{"formula": "AlB2-type B2Zr", "sg": "P6/mmm, hexagonal", "xc": "RPBE//rev-vdW-DF2", "remark": "not checked against measurements", "ΔEf [eV per atom]": -1.00, "measured": "formation enthalpy = -323.6 kJ/mol (AlB2 type)"}
{"formula": "L10 PtZn", "xc": "r2SCAN+rVV10//rev-vdW-DF2", "remark": "not checked against measurements", "ΔEf [eV per atom]": -0.63}
{"formula": "ZrCl4", "sg": "P2/c", "xc": "optB88-vdW//rev-vdW-DF2", "remark": "not checked against measurements; has imaginary modes", "ΔEf [eV per atom]": -2.07, "measured": "formation enthalpy = -980.5 kJ/mol (single crystal, 298 K)"}
{"formula": "TiB2", "sg": "P6/mmm", "xc": "r2SCAN+rVV10 on rescaled r2SCAN geometries", "ΔEf [eV per atom]": -1.13, "measured": "formation enthalpy = -324.1 kJ/mol (hexagonal)"}
{"formula": "AlRh", "sg": "Pm-3m, cubic", "xc": "DFT-r2SCAN", "ΔEf [eV per atom]": -1.17, "measured": "formation enthalpy = -212.7 kJ/mol (powder, direct synthesis calorimetry)"}
{"formula": "I4Ta", "sg": "P-1, triclinic", "xc": "r2SCAN+rVV10//rev-vdW-DF2", "remark": "not checked against measurements", "ΔEf (from solid Ta and I₂ gas) [eV per atom]": -0.84}
{"formula": "WOF4", "sg": "I4", "xc": "optB88-vdW//rev-vdW-DF2", "remark": "not checked against measurements; has imaginary modes", "ΔEf (from solid W and O₂ gas and F₂ gas) [eV per atom]": -2.77}
{"formula": "Mo2C", "sg": "Pbcn", "xc": "PBEsol on rescaled r2SCAN geometries", "ΔEf [eV per atom]": -0.20, "measured": "formation enthalpy = -52.3 kJ/mol, or -0.181 eV/atom (orthorhombic, 298 K)"}
{"formula": "B2Mo3", "sg": "P4/mbm, tetragonal", "xc": "RPBE//rev-vdW-DF2", "remark": "not checked against measurements", "ΔEf [eV per atom]": -0.38}
{"formula": "cementite-type CCo3", "xc": "rev-vdW-DF2", "remark": "not checked against measurements", "ΔEf [eV per atom]": 0.10, "measured": "formation enthalpy = 4 kcal/mol (298 K)"}
{"formula": "F4Ir", "sg": "Fdd2, orthorhombic", "xc": "rev-vdW-DF2", "remark": "not checked against measurements; open d shells are described poorly without a U", "ΔEf [eV per atom]": -1.43}
{"formula": "γ-HZr", "xc": "r2SCAN+rVV10//rev-vdW-DF2", "remark": "not checked against measurements", "ΔEf [eV per atom]": -0.51}
{"formula": "F3Ni", "sg": "R-3, rhombohedral", "xc": "RPBE//rev-vdW-DF2", "remark": "not checked against measurements; open d shells are described poorly without a U", "ΔEf [eV per atom]": -1.47}
{"formula": "Nb2P", "sg": "Pmma, orthorhombic", "xc": "RPBE//rev-vdW-DF2", "remark": "not checked against measurements", "ΔEf (from solid Nb and black phosphorus) [eV per atom]": -0.85}
{"formula": "Al3Nb", "sg": "I4/mmm, tetragonal", "xc": "PBEsol on rescaled r2SCAN geometries", "ΔEf [eV per atom]": -0.42}
{"formula": "Nb6Zn7", "sg": "R-3m, rhombohedral", "xc": "RPBE//rev-vdW-DF2", "remark": "not checked against measurements", "ΔEf [eV per atom]": -0.12}
{"formula": "Sc5Si3", "sg": "P63/mcm, hexagonal", "xc": "RPBE//rev-vdW-DF2", "ΔEf [eV per atom]": -0.75, "measured": "formation enthalpy = -719.1 kJ/mol (solute-solvent drop calorimetry at 1473 K)"}
{"formula": "PPd3", "sg": "Pnma, orthorhombic", "xc": "r2SCAN+rVV10//rev-vdW-DF2", "remark": "not checked against measurements; counts from a falsely ferromagnetic state of an element", "ΔEf (from solid Pd and black phosphorus) [eV per atom]": -0.51}
{"formula": "A15 SiV3", "sg": "Pm-3n, cubic", "xc": "optB88-vdW//rev-vdW-DF2", "ΔEf [eV per atom]": -0.40, "measured": "formation enthalpy = -150.62 kJ/mol (298 K)"}
{"formula": "cubic O3Sc2", "sg": "Ia-3, cubic", "xc": "optB88-vdW//rev-vdW-DF2", "remark": "not checked against measurements", "ΔEf [eV per atom]": -3.85, "measured": "formation enthalpy = -1909 kJ/mol (cubic)"}
{"formula": "wurtzite ZnO", "sg": "P63mc", "xc": "rev-vdW-DF2", "remark": "not checked against measurements; has imaginary modes", "ΔEf [eV per atom]": -1.55, "measured": "formation enthalpy = -350.5 kJ/mol, or -1.816 eV/atom (hexagonal, 298 K)"}
{"formula": "MoP", "sg": "P-6m2, hexagonal", "xc": "PBEsol on rescaled r2SCAN geometries", "ΔEf [eV per atom]": -0.76}
{"formula": "PSc3", "sg": "Pnma, orthorhombic", "xc": "r2SCAN+rVV10//rev-vdW-DF2", "remark": "not checked against measurements; counts from a magnetic state of an element, which rev-vdW-DF2 finds nonmagnetic", "ΔEf (from solid Sc and black phosphorus) [eV per atom]": -0.92}
{"formula": "CuO", "sg": "P42/mmc, tetragonal", "xc": "optB88-vdW//rev-vdW-DF2", "remark": "not checked against measurements; open d shells are described poorly without a U", "ΔEf [eV per atom]": -0.75, "measured": "CuO (C2/c): formation enthalpy = -157 kJ/mol (298 K)"}
{"formula": "O2Ta", "sg": "I41/a, tetragonal", "xc": "r2SCAN+rVV10//rev-vdW-DF2", "remark": "not checked against measurements", "ΔEf [eV per atom]": -2.89}
{"formula": "Ru5Si3", "sg": "Pbam, orthorhombic", "xc": "optB88-vdW//rev-vdW-DF2", "ΔEf [eV per atom]": -0.34}
{"formula": "NTi2", "sg": "P42/mnm, tetragonal", "xc": "optB86b-vdW on r2SCAN geometries", "ΔEf [eV per atom]": -1.45, "measured": "formation enthalpy = -397.4 kJ/mol (handbook value quoted as experimental)"}
{"formula": "F2V", "sg": "P42/mnm, tetragonal", "xc": "RPBE//rev-vdW-DF2", "remark": "not checked against measurements; has imaginary modes; open d shells are described poorly without a U", "ΔEf [eV per atom]": -2.40}
{"formula": "Co2Si", "sg": "Pnma", "xc": "RPBE//rev-vdW-DF2", "remark": "a lower electronic state may exist", "ΔEf [eV per atom]": -0.40, "measured": "formation enthalpy = -115.9 kJ/mol (298 K)"}
{"formula": "RuO4", "sg": "P-43n", "xc": "r2SCAN+rVV10//rev-vdW-DF2", "remark": "not checked against measurements", "ΔEf [eV per atom]": -0.68, "measured": "RuO4 (phase not stated): formation enthalpy = -239.3 kJ/mol"}
{"formula": "α-Si4Zr5", "xc": "RPBE//rev-vdW-DF2", "ΔEf [eV per atom]": -0.89, "measured": "formation enthalpy = -0.941 eV/atom (298 K)"}
{"formula": "MoP4", "sg": "C2/c, monoclinic", "xc": "r2SCAN+rVV10//rev-vdW-DF2", "remark": "not checked against measurements", "ΔEf (from solid Mo and black phosphorus) [eV per atom]": -0.41}